First-principles data

We ran PET-OMat-S (machine-learned potential) on Sr$_2$PdAgP$_2$ (space group P$\bar{6}$m2, no. 187) and found that its lowest optical phonon frequency at Γ (imaginary shown as negative) is 67.78 cm^-1.
When Rb$_2$TeO$_3$ (rubidium tellurite) (space group P321, no. 150) is calculated with DFT (r2SCAN), the average volume per atom is 23 Å3/atom. Experimentally, Rb2TeO3 (C2/m) has a volume of 22.73 Å³/atom (diffraction).
When YLu$_3$S$_8$ (space group P1, no. 1) is calculated with hybrid DFT (HSE06), the theoretical electronic band gap is 2.8 eV.
When Cu$_3$Al$_2$NiO$_6$ (space group C2/m, no. 12) is calculated with PET-OMat-S (machine-learned potential), the G$_H$ is 79.32 GPa, the isotropic Young's modulus in the Voigt–Reuss–Hill (VRH) scheme is 203.3 GPa, the maximum zone-centre phonon frequency ω$_{max}$ of the modelled cell is 726.0 cm^-1, the mixing energy relative to CuNiO$_2$ and CuAlO$_2$ in the R$\bar{3}$m structure is -29.14 meV atom⁻¹, the Poisson's ratio (Voigt–Reuss–Hill average) is 0.282 and the aggregate compressional wave velocity V$_P$ is 7.048 km/s.
When SO$_3$ (sulfur trioxide) (space group P2$_1$/c, no. 14) (under biaxial strain of +2% in the (010) plane) is calculated with HSE06+D3(BJ), the theoretical E$_g$ (direct) is 7.849 eV.
We ran hybrid DFT (HSE06) on SnHg$_2$ZnTe$_4$ (space group P$\bar{4}$m2, no. 115) and found that its formation energy from the elements is -0.3 eV atom⁻¹.
When In$_3$Al$_2$P$_3$Sb$_2$ (space group R3m, no. 160) (under +1.5% shear between [11$\bar{2}$0] and [0001]) is calculated with HSE12+SOC, the theoretical E$_g$ (direct) is 0.215 eV, the energy difference ΔE with respect to the unstrained lattice is 0.575 meV atom⁻¹ and the shear stress τ is 0.457 GPa.
When Cu$_2$SiS$_2$Se (space group Imm2, no. 44) is calculated with DFT (PBEsol), the Debye temperature derived from elastic moduli is 355.1 K.
We ran PET-OMAD-S (machine-learned potential) on Ga$_3$Al$_2$N$_3$P$_2$ (space group R3m, no. 160) (in the Ga$_3$Al$_2$N$_3$As$_2$ lattice) and found that its lowest optical phonon frequency at Γ (imaginary shown as negative) is 67.73 cm^-1.
We ran DFT (PBEsol) on CsLiHgTe$_2$ (space group I$\bar{4}$m2, no. 119) and found that its elastic stiffness constant C$_{13}$ is 13.18 GPa, its elastic stiffness constant C$_{33}$ is 28.72 GPa, its elastic stiffness constant C$_{44}$ is 11.29 GPa, its Poisson's ratio (Voigt–Reuss–Hill average) is 0.259, its aggregate compressional wave velocity V$_P$ is 2.451 km/s and its transverse acoustic velocity v$_T$ in polycrystalline form is 1.397 km/s.
We ran PBEsol+D3(BJ) on Ca$_2$Cu$_4$SeS$_3$ (space group Cm, no. 8) (remark: doubtful: it includes the strain energy of another functional's geometry) and found that its formation energy from the elements is -1.0 eV atom⁻¹.
We ran PBEsol+D3(BJ) on CuCl3 (space group C2/m) (-2.4% uniaxial strain along [001]) and found that its magnetic moment per atom is 0.0 Bohr magnetons per atom.